[DFT-HSE06] Cu₂O (Pn-3m, #224), (1 1 1) surface plane, 5.0 Å thick: calculated E_gap = 1.99 eV; vs experiment: bulk Cu2O (Pn-3m): band gap 2.1 eV (direct)
[DFT-PBEsol] RhCuAl₂ (C2/m, #12): K0 = 153 GPa
[DFT-PBEsol] K₂MnV₂O₇ (P-42₁m, #113): maximum local spin moment = 4.167 μ_B
[PBE+D3(BJ)] BiTaS₄ (Cm, #8): unit-cell edge length a = 11.82 Å, unit cell dimension b = 3.508 Å, unit-cell parameter c = 6.561 Å, theoretical density = 6.437 g/cm³, mean nearest-neighbour distance = 2.490 Å, lattice parameter β (conventional cell) = 100.8 °
[DFT-PBEsol] YSc2AlN4 (P2/m) (remark: doubtful: it includes the strain energy of another functional's geometry): ΔH_mix relative to YSc₃N₄ (Cmmm) and YAl₃N₄ (Cmmm) = 74.97 meV atom⁻¹
[r²SCAN+D3(BJ)] InGa₃As₂Sb₂ (P3m1, #156): calculated E_gap = 0.00 eV
[rev-vdW-DF2] SiC (P-6m2, #187): unit-cell edge length a = 3.097 Å, unit-cell parameter c = 6.645 Å, theoretical density = 2.412 g/cm³, mean nearest-neighbour distance = 1.788 Å, average interlayer distance d = 3.323 Å; vs experiment: SiC (moissanite (hexagonal), P63mc): density 3.2 g/cm³
[DFT-r2SCAN] orthorhombic CrB, (0 0 1) surface plane, 8.7 Å thick (remark: doubtful: it includes the strain energy of another functional's geometry): surface energy per unit area = 3.66 J/m²
[DFT-PBE] NbFe₆Ge₆ (P6/mmm, #191), (10-11) surface plane, 7.7 Å thick: net spin moment = 0.97 μB per atom
[DFT-PBEsol] InAl₂As₃ (P3m1, #156), (11-20) surface plane, 4.1 Å thick: mean nearest-neighbour distance = 2.439 Å, film thickness t from the outermost nuclear positions = 2.847 Å, minimum interatomic distance = 2.401 Å
[DFT-PBEsol] KPb₂ (Fd-3m, #227) (remark: doubtful: the k-mesh, or the interpolation on it, may be too coarse): average volume per atom = 33.9 Å³/atom; vs experiment: KPb2 (P63/mmc): volume 34.44 Å³/atom (diffraction)
[DFT-r2SCAN] PdAg3 (P-6m2), (11-20) surface, 7.0 Å film: surface energy per unit area = 1.22 J/m²
[PBE+D3(BJ)] InGaSe2 (R3m): unit-cell edge length a = 3.897 Å, unit-cell parameter c = 24.46 Å, theoretical density = 5.303 g/cm³, mean nearest-neighbour distance = 2.572 Å, average interlayer distance d = 8.154 Å
[MACE-MPA-0 (machine-learned potential)] TiIn3O6 (R3): K0 = 143 GPa
[DFT-PBEsol] ordered Sc₀.₅Al₀.₅N (P4/mmm, #123), (1 1 0) surface plane, 6.4 Å thick: surface energy per unit area = 1.20 J/m²
[DFT-PBE] Sc₂TaNbO₈ (Cmmm, #65), (0 1 0) surface plane, 6.9 Å thick: surface energy per unit area = 0.30 J/m²
[DFT-r2SCAN] Mg₃SSe₂ (I-4m2, #119), (1 0 0) surface plane, 8.3 Å thick (remark: doubtful: it includes the strain energy of another functional's geometry): surface energy per unit area = 0.57 J/m²
[DFT (LDA)] SnGeSi₂O₈ (Pm, #6) (remark: doubtful: it includes the strain energy of another functional's geometry): enthalpy of formation = -2.48 eV atom⁻¹
[DFT-PBEsol] OsO₃ (Pm-3m, #221), Cl on the O site, 1-in-24 replacement (remark: doubtful: it includes the strain energy of another functional's geometry): substitution energy E_sub = 1.87 eV
[DFT-PBEsol] ordered Mg₀.₂₅Cd₀.₇₅O (Cmc2₁, #36): average volume per atom = 15.0 Å³/atom
[DFT-PBE] ordered Si₀.₅Ge₀.₂₅Sn₀.₂₅ (R3m, #160), (11-20) surface plane, hydrogen-terminated film, 4.1 Å thick: calculated min. direct gap = 1.975 eV
[SevenNet-0 (machine-learned potential)] BaPd₂SbBi (Pmm2, #25), (0 1 0) surface plane, 7.3 Å thick: surface energy per unit area = 0.44 J/m²
[DFT-r2SCAN] Pb2MoWO8 (I-4): enthalpy of formation = -2.05 eV atom⁻¹
[RPBE] hcp Ni (P6₃/mmc, #194): mean density of states in a window of roughly ±0.4 eV centred on EF = 1.635 states/eV per atom, spin polarisation near the Fermi level = -72.26 %, maximum local spin moment = 0.625 μ_B; vs experiment: Ni (Fm-3m): ordered moment 0.6 μB (for Ni, reduced to saturation at 0 K)
[DFT-r2SCAN] Fe₂CoNiB₂ (Fmm2, #42): mean density of states in a window of roughly ±0.2 eV centred on EF = 0.569 states/eV per atom, spin polarisation near the Fermi level = -52.85 %, maximum local spin moment = 2.295 μ_B
[optB88-vdW] PdSeO₃ (P2₁/m, #11): calculated min. direct gap = 1.319 eV
[HSE06@PBE] GeS₂ (P4₂/nmc, #137), isolated sheet, layer count 4: electron affinity χ = 4.13 eV
[MACE-MPA-0+D3(BJ) (machine-learned potential)] Ba₂Sr₂HfZr₃O₁₂ (P4mm, #99): enthalpy of formation = -3.49 eV atom⁻¹
[DFT-PBE] CoAg (R-3m, #166), (11-20) surface plane, 5.4 Å thick: net spin moment = 0.89 μB per atom
[DFT-r2SCAN] MgO, (1 1 0) surface plane, 14.9 Å thick: calculated E_gap = 2.75 eV; vs experiment: bulk MgO (Fm-3m): band gap 7.7 eV (approximate)
[DFT-r2SCAN] NiFeSb (R3m, #160): maximum local spin moment = 3.295 μ_B
[DFT-PBE] MnCoPd₂ (Pmmm, #47): K0 = 154 GPa